Calculated properties

PBE run on Na3In [I4/mmm], 6 GPa finished: volume = 23.4 Å³/atom
PBE run on MgZn3O4 [Amm2], +0.75% axial strain in the [001] direction finished: volume = 12.9 Å³/atom
PET-MAD-S 1.6 (machine-learned potential) run on Ca2HfSnO6 [I4mm], 6 GPa finished: volume = 13.0 Å³/atom
MACE-MPA-0 (machine-learned potential) run on B2TaNbO8 [I-4m2], +2% axial strain in the [110] direction finished: volume = 9.2 Å³/atom
SevenNet-l3i5+D3(BJ) (machine-learned potential) run on SiGe5N8 [Pm] finished: volume = 12.1 Å³/atom
SevenNet-l3i5 (machine-learned potential) run on ScGaAl2O6 [R3] finished: volume = 9.8 Å³/atom
PBE run on HfTiO4 [F-43m] finished: volume = 27.4 Å³/atom
r2SCAN run on rutile NbO2 [P42/mnm] finished: volume = 11.8 Å³/atom [expt.: NbO2 (I41/a): volume = 11.72 Å³/atom (diffraction)]
PBE run on BaSrTa2O6 [P4/mmm] finished: volume = 13.6 Å³/atom
PBE+D3(BJ) run on MoWP2I2 [P-6m2], 4 GPa finished: volume = 19.0 Å³/atom
PBEsol+D3(BJ) run on Rb2LiBiCl6 [P4/mmm] finished: volume = 29.1 Å³/atom
PBE run on NaLiNi2O4 [C2/m], -1% biaxial strain in the (001) plane finished: volume = 9.4 Å³/atom
PBE run on Cs2PtC2 [P-3m1], +3% axial strain in the [0001] direction finished: volume = 30.8 Å³/atom [expt.: unstrained Cs2PtC2 (P-3m1): volume = 28.71 Å³/atom (diffraction)]
MS2 run on WC-type HfN finished: volume = 11.7 Å³/atom [expt.: HfN (Fm-3m): volume = 11.53 Å³/atom (diffraction)]
r2SCAN run on TaSiC2 [R3m] finished: volume = 12.3 Å³/atom
PBE run on W3Mo5N8 [Cm], biaxial ε∥ = +3%, (001) plane finished: volume = 10.6 Å³/atom
vdW-DF-cx run on Ta4WTiC6 [C2/m] finished: volume = 10.8 Å³/atom
PBE run on Cu6AlGa [Pmm2], at 5 GPa finished: volume = 12.2 Å³/atom
EAM (force field) run on FeCoAl2 [Fm-3m] finished: volume = 13.2 Å³/atom
PET-OMAD-S (machine-learned potential) run on SiGe7 [P-43m], +0.8% biaxial strain in the (111) plane finished: volume = 22.7 Å³/atom
MACE-MPA-0 (machine-learned potential) run on Tl-2201 (Tl2Ba2CuO6) [I4/mmm] finished: volume = 16.7 Å³/atom [expt.: Tl2Ba2CuO6 (Cmce): volume = 15.87 Å³/atom (diffraction)]
PBE+D3(BJ) run on InGaPSb [P3m1], 6 GPa finished: volume = 25.3 Å³/atom
PBEsol run on CsSnBr2I [Amm2], -1% axial strain in the [001] direction finished: volume = 40.8 Å³/atom
LDA run on Pt2NiZn [C2/m] finished: volume = 13.3 Å³/atom
PET-MAD-S 1.6 (machine-learned potential) run on NbMoN2 [Cm], biaxial ε∥ = +1%, (001) plane finished: volume = 10.6 Å³/atom
PBE run on AgSb2Au [Cmmm], 4.5 GPa finished: volume = 22.3 Å³/atom
r2SCAN+D3(BJ) run on SnSTe [P3m1], +2% axial strain in the [0001] direction finished: volume = 27.7 Å³/atom
PBEsol run on 2H-GaSb, -1% axial strain in the [11-20] direction finished: volume = 28.4 Å³/atom
PBEsol run on Ta3SbSe10 [P4mm] finished: volume = 42.7 Å³/atom
PBEsol run on HgZnSSe [R3m], biaxial ε∥ = +1%, (0001) plane finished: volume = 24.1 Å³/atom
PBE run on Cd2MgS2Se [Imm2] finished: volume = 26.3 Å³/atom
GFN1-xTB (tight binding) run on Ga4HfO8 [C2/m] finished: volume = 12.2 Å³/atom